DFT-r2SCAN predicts that SrPb$_{3}$V$_{2}$O$_{8}$ in Amm2 (in the unit cell of Ba$_{3}$SrV$_{2}$O$_{8}$) has a magnetic moment of 0.14 μB per atom. When Mn2CoGe (F-43m) is measured, the saturation moment per atom is 0.7475 μB (polycrystal, 5 K, SQUID). PBEsol+SOC predicts that Mn2CoGe in P4/mmm has a magnetic moment of 1.29 μB per atom. mBEEF predicts that Co$_{4}$AgIr in P4/mmm has a magnetic moment of 1.33 μB per atom. LDA+U gives Sn2NiF6 in P-3 (spins ferromagnetic) a magnetic moment of 0.22 μB per atom.